Computed values

formula, symmetry, case, method, remark, result, observed
In2NP, #115, -, PBE, -, density 5.498 g/cm³; mean distance to the nearest neighbour 2.351 Å; lattice constant a 3.924 Å; lattice constant c 10.77 Å; mean distance from the In site to its 4 nearest neighbours 2.388 Å, -
CdGe2I6, #164, (0001) in-plane biaxial strain of +3%, PBE0@PBE, -, theoretical band gap 3.27 eV, -
Co3Pt3Fe2, #160, -, EAM (force field), -, elastic constant C44 54.15 GPa, -
SnSi2Ge3, #9, -, LAK, -, hole mass (harmonic mean over directions) 0.133 m_e; energy relative to the Imm2 order -2.459 meV/atom, -
cubic PbTiO3, #221, under an applied pressure of 4 GPa, PET-MAD-S 1.6 (machine-learned potential), -, volume 11.9 Å³ per atom, "PbTiO3 (P4mm) at ambient pressure: volume = 12.62 Å³/atom (298 K, diffraction)"
Y2Ni2BiSb, R3m, "+3% biaxial strain in the (0001) plane, other dimensions held", PBEsol, -, mean distance to the nearest neighbour 2.725 Å; shortest distance from Y to its first shell of neighbours 2.695 Å; longest distance from Y to its first shell of neighbours 3.256 Å, -
RuIr4Co3, #3, +2.25% shear deformation between [001] and [010], PBEsol, -, net moment 0.41 μB per atom, -
Cs2ClBr, P4/mmm, -, LDA, without LO-TO splitting, top optical phonon 137 cm⁻¹, -
cubic MoO3, -, constrained to the OsO3 lattice, PET-MAD-S 1.6 (machine-learned potential), -, shear modulus (Hill average) 122.0 GPa; Young's modulus (Hill average) 315.9 GPa; elastic constant C11 661.1 GPa; elastic constant C12 53.52 GPa; elastic constant C44 59.04 GPa; Poisson's ratio (Hill average) 0.294, -
CsGeCl3, #160, -, GW (G0W0@PBE), -, theoretical smallest direct gap 2.506 eV, -
KSr2AsBr2, P-6m2, -, PET-MAD-S 1.6 (machine-learned potential), -, bulk modulus 26 GPa, -
Mg2Hg2Se3Te, #8, -, PET-MAD-S 1.6 (machine-learned potential), -, lowest optical phonon at the zone centre (negative if imaginary) 22.07 cm⁻¹, -
MgFeO2, Pmmm, -0.5% biaxial strain in the (001) plane, PBE, -, lattice constant a 2.957 Å; lattice constant b 3.080 Å; lattice constant c 4.305 Å; density 4.751 g/cm³; mean distance to the nearest neighbour 2.134 Å; shortest distance from O to its first shell of neighbours 2.132 Å, -
In2AsSb, P-4m2, -, PET-OMAD-S (machine-learned potential), -, energy of formation 0.02 eV per atom, -
La5Sn3, #193, -, r²SCAN, -, density 6.290 g/cm³; mean distance to the nearest neighbour 3.305 Å; lattice constant a 9.516 Å; lattice constant c 7.074 Å; mean distance from the Sn site to its 11 nearest neighbours 3.589 Å, -
ZrTa4C5, #12, (001) in-plane biaxial strain of +0.8%, PBEsol, -, volume 11.4 Å³ per atom, -
Sb4S3Te3, #12, -, r2SCAN+rVV10, -, lattice constant a 20.70 Å; lattice constant b 4.088 Å; lattice constant c 6.944 Å; density 5.474 g/cm³; mean distance to the nearest neighbour 2.759 Å; β of the conventional cell 94.30 °, -
HfSSe, P-3m1, -, rev-vdW-DF2, -, lowest optical phonon at the zone centre (negative if imaginary) 21.99 cm⁻¹, -
Sb3O7F, #65, "(010) biaxial strain, ε_∥ = +2%, ε_⊥ = 0", PET-OMat-S (machine-learned potential), -, "energy relative to the unstrained cell 13.44 meV/atom; mean in-plane stress, positive in tension 8.174 GPa", -
fluorite-type SnO2, #225, -, LDA, -, energy of formation -1.85 eV per atom, "SnO2 (cassiterite, P42/mnm): formation enthalpy = -581 kJ/mol (298 K)"
TiZr2NbSi4, #47, -, PET-OMAD-S (machine-learned potential), -, energy of formation -0.56 eV per atom, -
HfTaTi6Si8, #25, -, TPSS, doubtful: it includes the strain energy of another functional's geometry, energy of formation -0.53 eV per atom, -
CdSnO3, #155, uniaxial strain ∥ [1-100]: +0.75%, PBEsol, -, mean electron mass 0.15 electron masses, -
L12 Fe3Pt, -, -, PBEsol, -, density of states within about 0.2 eV of the Fermi level 1.155 states/eV per atom; spin polarisation near the Fermi level -35.28 %; largest spin moment on one atom 2.520 μB, ordered moment = 2.7 μB (for Fe)